DFT results

crystal	symmetry	system	theory	V/N [Å^3/atom]	experiment
beta-brass (CuZn)	Pm-3m	-	PET-OMat-S (machine-learned potential)	13.0	volume = 12.77 Å³/atom (diffraction)
MgPb2SbAs	Cmc21	-	PET-OMat-S (machine-learned potential)	30.3	-
Na2H4InO4F	P4/nmm	-	SevenNet-l3i5+D3(BJ) (machine-learned potential)	12.4	-
RuY	R-3m	-	PET-OMAD-S (machine-learned potential)	19.5	-
CoLiC4O4	P-43m	P = 6 GPa	LDA	14.9	-
MoNiMn2O6	R3	P = 2 GPa	SevenNet-l3i5 (machine-learned potential)	11.3	-
PbZrO3	Pbam	+1% biaxial strain in the (001) plane	HSE06	14.5	unstrained PbZrO3 (Pbam): volume = 14.27 Å³/atom (100 K, diffraction)
Nb2Fe3Co	R-3m	-	MACE-MPA-0 (machine-learned potential)	13.2	-